* Sc3VRu4 (R-3m, rhombohedral): PET-OMat-S (machine-learned potential) elastic constant C44 79.76 GPa, Poisson's ratio (Hill average) 0.321, longitudinal speed of sound in a polycrystal 5.611 km/s, transverse speed of sound in a polycrystal 2.884 km/s, elastic Debye temperature 383.9 K
* ordered AlP0.375Sb0.625 (P3m1, trigonal): PET-OMAD-S (machine-learned potential) elastic constant C44 25.86 GPa, Poisson's ratio (Hill average) 0.293, Vickers hardness (empirical estimate) 4.367 GPa, longitudinal speed of sound in a polycrystal 5.152 km/s, transverse speed of sound in a polycrystal 2.788 km/s, elastic Debye temperature 314.3 K
* CaWO4 (I41/a, tetragonal): PET-OMat-S (machine-learned potential) elastic constant C44 22.29 GPa, Poisson's ratio (Hill average) 0.398, longitudinal speed of sound in a polycrystal 4.018 km/s, transverse speed of sound in a polycrystal 1.656 km/s, elastic Debye temperature 233.9 K [experiment: C44 = 33.5 GPa (tetragonal, single crystal, 298 K), Poisson's ratio = 0.29, longitudinal speed of sound = 4.616 km/s (tetragonal, 293 K, Hill average of single-crystal elastic constants), transverse speed of sound = 2.472 km/s (tetragonal, 293 K, Hill average of single-crystal elastic constants), Debye temperature = 349.1 K (tetragonal, 293 K, from elastic constants, Hill average of measured adiabatic single-crystal elastic constants)]
* Ru2Cu3PtAl6 (P4/mmm, tetragonal): PET-OMat-S (machine-learned potential) elastic constant C44 92.63 GPa, Poisson's ratio (Hill average) 0.301, longitudinal speed of sound in a polycrystal 5.630 km/s, transverse speed of sound in a polycrystal 3.004 km/s, elastic Debye temperature 418.2 K
* LiNbO3-type TiNiO3: PBEsol (remark: not the ground state) elastic constant C44 74.09 GPa, largest spin moment on one atom 1.487 μB, Poisson's ratio (Hill average) 0.335, longitudinal speed of sound in a polycrystal 7.702 km/s, transverse speed of sound in a polycrystal 3.838 km/s, elastic Debye temperature 598.8 K [experiment: TiNiO3 (R-3): ordered moment = 2.25 μB (powder, for Ni, neutron diffraction)]
* Sr2CdH6 (P-3m1, trigonal), on the lattice of Sr2MgH6: SevenNet-0 (machine-learned potential) elastic constant C44 28.91 GPa, Poisson's ratio (Hill average) 0.297, longitudinal speed of sound in a polycrystal 4.162 km/s, transverse speed of sound in a polycrystal 2.236 km/s, elastic Debye temperature 322.7 K
* In4Al2N3P3 (P3m1, trigonal): PET-OMat-S (machine-learned potential) elastic constant C44 27.90 GPa, Poisson's ratio (Hill average) 0.343, longitudinal speed of sound in a polycrystal 5.178 km/s, transverse speed of sound in a polycrystal 2.533 km/s, elastic Debye temperature 317.2 K
* SnAl2C (R-3m, rhombohedral): MACE-MPA-0 (machine-learned potential) elastic constant C44 5.54 GPa, Poisson's ratio (Hill average) 0.341
* Hf5MoRu4 (P4/mmm, tetragonal): SevenNet-l3i5 (machine-learned potential) elastic constant C44 28.39 GPa, Poisson's ratio (Hill average) 0.412, longitudinal speed of sound in a polycrystal 4.266 km/s, transverse speed of sound in a polycrystal 1.654 km/s, elastic Debye temperature 215.5 K
* Ag3AsS4 (I-42m): PET-OMAD-S (machine-learned potential) elastic constant C44 18.37 GPa, Poisson's ratio (Hill average) 0.401, longitudinal speed of sound in a polycrystal 3.979 km/s, transverse speed of sound in a polycrystal 1.621 km/s, elastic Debye temperature 195.3 K
* Fe4Ir2GaSi (P-4m2): PET-OMat-S (machine-learned potential) elastic constant C44 106.5 GPa, Poisson's ratio (Hill average) 0.331, longitudinal speed of sound in a polycrystal 4.907 km/s, transverse speed of sound in a polycrystal 2.467 km/s, elastic Debye temperature 353.0 K
* HfMnCrO6 (P312, trigonal): MACE-MPA-0 (machine-learned potential) elastic constant C44 113.0 GPa, Poisson's ratio (Hill average) 0.290, longitudinal speed of sound in a polycrystal 7.016 km/s, transverse speed of sound in a polycrystal 3.813 km/s, elastic Debye temperature 573.5 K
* Co2Cu (P-3m1): MACE-MPA-0 (machine-learned potential) elastic constant C44 72.54 GPa, Poisson's ratio (Hill average) 0.287, longitudinal speed of sound in a polycrystal 5.740 km/s, transverse speed of sound in a polycrystal 3.134 km/s, elastic Debye temperature 463.8 K
* ordered MgGa0.5Al1.5O4 (R3m, rhombohedral): SevenNet-l3i5 (machine-learned potential) elastic constant C44 78.67 GPa, Poisson's ratio (Hill average) 0.278, longitudinal speed of sound in a polycrystal 8.776 km/s, transverse speed of sound in a polycrystal 4.865 km/s, elastic Debye temperature 751.2 K
* Zr4N2SbS (P-6m2, hexagonal): SevenNet-l3i5 (machine-learned potential) (remark: doubtful: it relaxed to a cell whose proportions differ from the given one's by over 8%) elastic constant C44 60.14 GPa, Poisson's ratio (Hill average) 0.353, longitudinal speed of sound in a polycrystal 5.854 km/s, transverse speed of sound in a polycrystal 2.792 km/s, elastic Debye temperature 368.6 K
* Y3Fe2Co6Ni (R-3m, rhombohedral): PET-OMat-S (machine-learned potential) elastic constant C44 38.37 GPa, Poisson's ratio (Hill average) 0.343, longitudinal speed of sound in a polycrystal 4.609 km/s, transverse speed of sound in a polycrystal 2.255 km/s, elastic Debye temperature 308.8 K
* FeCu4S5 (I-4, tetragonal): MACE-MPA-0 (machine-learned potential) elastic constant C44 30.71 GPa, Poisson's ratio (Hill average) 0.373, longitudinal speed of sound in a polycrystal 4.829 km/s, transverse speed of sound in a polycrystal 2.173 km/s, elastic Debye temperature 279.1 K
* SrCuSb (P4/nmm, tetragonal): PBEsol (remark: doubtful: differences from other cells or methods may come from unequal k-meshes, smearings or other settings) elastic constant C44 25.60 GPa
* C3Ge12Si (R3m, rhombohedral): PET-MAD-S 1.6 (machine-learned potential) elastic constant C44 43.96 GPa, Poisson's ratio (Hill average) 0.260, Vickers hardness (empirical estimate) 7.681 GPa, longitudinal speed of sound in a polycrystal 5.432 km/s, transverse speed of sound in a polycrystal 3.092 km/s, elastic Debye temperature 388.6 K
* Cu3Pd3C2 (R32, rhombohedral): PET-OMat-S (machine-learned potential) elastic constant C44 61.73 GPa, Poisson's ratio (Hill average) 0.312, longitudinal speed of sound in a polycrystal 4.316 km/s, transverse speed of sound in a polycrystal 2.258 km/s, elastic Debye temperature 323.1 K
* La3ScPt4 (P4/mmm, tetragonal): PBEsol elastic constant C44 18.41 GPa, Poisson's ratio (Hill average) 0.403, longitudinal speed of sound in a polycrystal 3.375 km/s, transverse speed of sound in a polycrystal 1.362 km/s, elastic Debye temperature 164.6 K
* RbTlHg2Sb2 (P-3m1): vdW-DF2 elastic constant C44 8.20 GPa, Poisson's ratio (Hill average) 0.285, longitudinal speed of sound in a polycrystal 2.160 km/s, transverse speed of sound in a polycrystal 1.185 km/s, elastic Debye temperature 115.3 K
* ordered Mg0.25Hg0.5Zn0.25Te (P3m1, trigonal): PET-OMAD-S (machine-learned potential) elastic constant C44 9.79 GPa, Poisson's ratio (Hill average) 0.362, longitudinal speed of sound in a polycrystal 2.972 km/s, transverse speed of sound in a polycrystal 1.383 km/s, elastic Debye temperature 145.2 K
* ordered YSe0.8S0.2 (I4/mmm, tetragonal): PET-OMAD-S (machine-learned potential) elastic constant C44 7.70 GPa, Poisson's ratio (Hill average) 0.353
* Au4SnSb (P4mm, tetragonal): SevenNet-l3i5 (machine-learned potential) (remark: doubtful: it relaxed to a cell whose proportions differ from the given one's by over 8%) elastic constant C44 2.43 GPa, Poisson's ratio (Hill average) 0.472
* BaCuTe2 (P4/nmm, tetragonal): PET-MAD-S 1.6 (machine-learned potential) elastic constant C44 12.03 GPa, Poisson's ratio (Hill average) 0.356, longitudinal speed of sound in a polycrystal 3.001 km/s, transverse speed of sound in a polycrystal 1.417 km/s, elastic Debye temperature 151.5 K
* BaCa2Zn2CdIn (R3m, rhombohedral): PET-OMAD-S (machine-learned potential) elastic constant C44 15.68 GPa, Poisson's ratio (Hill average) 0.269, longitudinal speed of sound in a polycrystal 3.321 km/s, transverse speed of sound in a polycrystal 1.866 km/s, elastic Debye temperature 202.1 K
* Au3TeSe3Br (R3m, rhombohedral): PET-OMat-S (machine-learned potential) elastic constant C44 3.38 GPa, Poisson's ratio (Hill average) 0.285
* V3GeN2 (P63/mmc): MACE-MPA-0 (machine-learned potential) elastic constant C44 68.65 GPa, Poisson's ratio (Hill average) 0.328, longitudinal speed of sound in a polycrystal 5.485 km/s, transverse speed of sound in a polycrystal 2.777 km/s, elastic Debye temperature 425.7 K
* KLiHgAs (R3m, rhombohedral): MACE-MPA-0 (machine-learned potential) elastic constant C44 5.19 GPa, Poisson's ratio (Hill average) 0.300, longitudinal speed of sound in a polycrystal 2.608 km/s, transverse speed of sound in a polycrystal 1.393 km/s, elastic Debye temperature 151.2 K
* LiAlSnPbO6 (R3, rhombohedral): MACE-MPA-0 (machine-learned potential) elastic constant C44 63.63 GPa, Poisson's ratio (Hill average) 0.225, longitudinal speed of sound in a polycrystal 5.517 km/s, transverse speed of sound in a polycrystal 3.287 km/s, elastic Debye temperature 477.6 K
* VPt7 (Fm-3m, cubic): PBEsol elastic constant C44 109.8 GPa, largest spin moment on one atom 1.232 μB, Poisson's ratio (Hill average) 0.353, longitudinal speed of sound in a polycrystal 4.488 km/s, transverse speed of sound in a polycrystal 2.140 km/s, elastic Debye temperature 292.1 K